First-principles data

C7H9NO2S (P1, #1) / rVV10 / volume per atom: 10 Å3/atom; vs measured: volume = 10.14 Å³/atom (295 K, diffraction)
CsRbPtCl4Br2 (I-4m2) / HSEsol / volume per atom: 30 Å3/atom
LaIrPb2 (Cmcm, #63) / DFT-r2SCAN / volume per atom: 27 Å3/atom
Mn2CoSn (F-43m, #216), at 10 GPa / DFT-PBEsol (remark: doubtful) / volume per atom: 12 Å3/atom